Ru2NiGa3 (space group P4/mmm, #123) | DFT (PBEsol) | lattice parameter along the a axis 2.991 Å | c-axis lattice parameter 8.666 Å | mass density 10.07 g/cm^3 | mean nearest-neighbor separation 2.550 Å | average distance between Ru and its 8 nearest neighbours 2.574 Å
RbO3I (space group R3m, #160), Ba-on-Rb substitution, 25% Ba | DFT (PBEsol) | calculated max. energy gap near EF 1.848 eV | calculated energy gap between occupied and unoccupied states 0.000 eV [experiment: undoped RbO3I (R3m): optical gap 4.0 eV (at an unstated temperature)]
Zr2Al3 (1 0 0) surface (space group Fdd2, #43), 4.8 Å film | DFT (PBEsol) | work function Φ 3.90 eV
Cs2CdSbH (space group P21/m) | DFT (r2SCAN) | bulk modulus B 13 GPa